tetragonal FePtAl2 in P4/mmm, #123 by DFT (PBEsol) => volume 12.7 Å³/atom
half-Heusler ScNiSb in F-43m by DFT (PBEsol) => theoretical band gap 0.26 eV [experiment: band gap = 0.38 eV (Arrhenius fit of resistivity)]
monoclinic InCuO in P2_1/m, #11, at 4.5 gigapascals by r2SCAN meta-GGA => density of states within about 0.4 eV of the Fermi level 0.142 states/eV per atom
MgZr3C in Pm-3m by MS-PBEl => theoretical band gap 0.00 eV
wolframite-type nickel molybdate by SevenNet-l3i5 (machine-learned potential) => volume 11.1 Å³/atom
orthorhombic In3AlSbP2As in Ima2, #46, (001) plane strained biaxially by +2%, remaining dimensions unchanged by PBE0 => theoretical smallest direct gap 1.268 eV
GdYO4 in Cm by PBEsol+SOC => largest spin moment on one atom 6.733 μB, largest orbital moment on one atom, in size 0.017 μB
cubic Be6CdHgTe8 in F-43m, #216 by SCAN => theoretical band gap 1.22 eV
1T-SiTe2 in P-3m1, +1.2% uniaxial strain along [1-100] by HSE06+D3(BJ) (remark: doubtful: the k-mesh, or the interpolation on it, may be too coarse) => density of states within about 0.2 eV of the Fermi level 0.311 states/eV per atom
orthorhombic SmPdGe in Cmcm, #63, at the lattice parameters of SmAuGe by DFT (PBEsol) => mean distance to the nearest neighbour 2.775 Å, mean distance from the Pd site to its 3 nearest neighbours 2.562 Å
ScSnF5 in Immm by HSE06 hybrid DFT => theoretical smallest direct gap 5.120 eV
WSnS4 in Cm by vdW-DF-cx => density of states within about 0.2 eV of the Fermi level 0.363 states/eV per atom
tetragonal Co2NiAl in P4/mmm, #123 by MACE-MPA-0 (machine-learned potential) => volume 11.3 Å³/atom
tetragonal ErCoC in P4_2/mmc, #131, uniaxial [100] strain of +1.6%, laterally clamped by DFT (PBEsol) => density of states within about 0.2 eV of the Fermi level 1.960 states/eV per atom, spin polarisation near the Fermi level -76.81 %, largest spin moment on one atom 2.667 μB, energy relative to the unstrained cell 4.082 meV/atom, uniaxial stress, positive in tension 5.577 GPa
orthorhombic ordered Sn0.5Si3.5C in Imm2, #44 by PET-OMat-S (machine-learned potential) => shear modulus (Hill average) 49.79 GPa, Young's modulus (Hill average) 127.3 GPa, Poisson's ratio (Hill average) 0.278, longitudinal speed of sound in a polycrystal 6.752 km/s, transverse speed of sound in a polycrystal 3.743 km/s, elastic Debye temperature 494.1 K
monoclinic MnO4 in P2/m, #10, without spin polarization by rev-vdW-DF2 => lattice constant a 4.521 Å, lattice constant b 2.595 Å, lattice constant c 4.577 Å, density 3.865 g/cm³, mean distance to the nearest neighbour 1.602 Å
trigonal V2PdAsS4 in P312, #149 by r2SCAN meta-GGA => density 5.196 g/cm³, mean distance to the nearest neighbour 2.340 Å, lattice constant a 5.415 Å, lattice constant c 15.54 Å, mean distance from the As site to its 2 nearest neighbours 2.493 Å
monoclinic Na3CrH6 in C2/m, #12, -1% biaxial strain parallel to (001) by r2SCAN meta-GGA => electron effective mass 0.83 m_e
hexagonal HoFe3Cu2 in P6/mmm, #191 by DFT (PBEsol) (remark: doubtful) => density of states within about 0.2 eV of the Fermi level 1.823 states/eV per atom
Zr8Mo in I4/mmm by GAM => density of states within about 0.2 eV of the Fermi level 1.758 states/eV per atom
gahnite (zinc aluminate) by DFT (PBEsol) => volume 9.5 Å³/atom [experiment: volume = 9.44 Å³/atom (diffraction)]
tetragonal Ca2LuNi7P3 in I-4m2, #119, at the lattice parameters of Ca2LuPt7P3 by DFT (PBEsol) => density of states within about 0.4 eV of the Fermi level 0.655 states/eV per atom
rhombohedral W4Cr9 in R-3m, #166, (0001) plane strained biaxially by -2.4%, remaining dimensions unchanged by r2SCAN meta-GGA => density of states within about 0.4 eV of the Fermi level 0.986 states/eV per atom, mean in-plane stress, positive in tension -18.51 GPa
tetragonal TiAu2 in I4/mmm, #139, strained +3.6% in shear between [100] and [001] by DFT (PBEsol) => density of states within about 0.2 eV of the Fermi level 0.619 states/eV per atom, mean Fermi velocity 2.008 10⁵ m/s, spin polarisation near the Fermi level 28.64 %, largest spin moment on one atom 0.219 μB, energy relative to the unstrained cell 5.381 meV/atom, shear stress 2.910 GPa